First-principles data

HSE06 predicts that RbCdBiF6 (P312) (on the lattice of RbHgBiF6) has a computed min. direct gap of 6.041 eV.
PET-OMat-S (machine-learned potential) predicts that AgTlI2 (I4/mcm) (pressure: 4 GPa) has a volume per atom of 30.3 A^3/atom. Experiment gives AgTlI2 (I4/mcm) at ambient pressure a volume of 33.30 Å³/atom (diffraction).
LDA gives Rb2NaZrOF5 (I4mm) an electron band mass of 4.65 m_e.
vdW-DF3-opt1 gives wolframite InTaO4 (P2/c) (-0.5% biaxial strain in the (001) plane) a volume per atom of 12.0 A^3/atom. When unstrained InTaO4 (P2/c) is measured, the volume is 11.98 Å³/atom (diffraction).
r²SCAN gives D03-ordered triiron aluminide a magnetic moment of 1.87 μ_B/atom. Experimentally, Fe3Al (Fm-3m) has a saturation moment per atom of 1.3 μB.
HSE06 predicts that AcKSe2 (R-3m) ((0001) biaxial strain, ε = -1%) has a computed min. direct gap of 3.532 eV.
rMS-RPBEl gives ordered CdS0.25Se0.25Te0.5 (R3m) (remark: doubtful: it includes the strain energy of another functional's geometry) an E_form of -0.47 eV/atom.
BLYP predicts that AuCu2Zn (I-4m2) (remark: doubtful: it includes the strain energy of another functional's geometry) has an E_form of -0.03 eV/atom.
PET-OMat-S (machine-learned potential) gives Zr2MnTi3Nb3Au3 (Cmm2) a volume per atom of 17.9 A^3/atom.
MACE-MPA-0 (machine-learned potential) predicts that Y3SbSe2 (Immm) has a volume per atom of 26.0 A^3/atom.
BEEF-vdW predicts that Cs2CaCd2S4 (C2/m) has a directionally averaged hole effective mass (harmonic mean) of 0.998 m_e.
PBEsol predicts that MgRh2Ga (Fm-3m) has a volume per atom of 13.8 A^3/atom.
PBEsol predicts that LiBSiS4 (I-4) has a directionally averaged hole effective mass (harmonic mean) of 0.611 m_e, a Hill shear modulus of 25.12 GPa, an aggregate Young's modulus Y (VRH) of 64.18 GPa, a single-crystal elastic constant C11 of 82.46 GPa and a single-crystal elastic constant C12 of 17.22 GPa.
HISS gives LaEu3Fe4C4 (I4mm) a computed electronic band gap of 0.00 eV.
PET-OMAD-S (machine-learned potential) gives Be3Hg2SSe4 (R3m) an E_form of -0.48 eV/atom.
PBEsol predicts that CoMn3Ni4 (P4/mmm) (+2.4% strain applied along the [110] axis) (remark: not the ground state; without LO-TO splitting) has an ω_max(Γ) of 286 cm-1.
r²SCAN gives CaYCo2Ge2 (C2/m) (remark: doubtful: it relaxed to a cell whose proportions differ from the given one's by over 8%) a volume per atom of 19.0 A^3/atom.
SevenNet-0+D3(BJ) (machine-learned potential) gives ScCuSnS3 (Cmc21) an E_form of -1.12 eV/atom.
r²SCAN gives TiAgB (Cmcm) (+2.4% biaxial strain in the (100) plane) an electronic DOS in a window of about ±0.2 eV centered on the Fermi energy of 0.444 states/eV per atom, a strain energy per atom of 10.43 meV/atom and a ⟨σ∥⟩ (tension positive) of 5.255 GPa.
r²SCAN predicts that Cd4MgZnSe5Te (Cm) ((001) biaxial strain, ε = -2%) has a minimum optical phonon frequency ω_min at the Γ point (imaginary modes negative) of 31.64 cm-1.
PBEsol predicts that AlB4N4P (R3m) has an E_form of -0.74 eV/atom.
r²SCAN gives CaAl2P2 (R-3m) a directionally averaged hole effective mass (harmonic mean) of 0.242 m_e.
PBEsol gives RuPdGa2 (Fm-3m) a bulk modulus of 196 GPa.
r²SCAN predicts that BeZn2CdS4 (P-42m) has a volume per atom of 19.5 A^3/atom.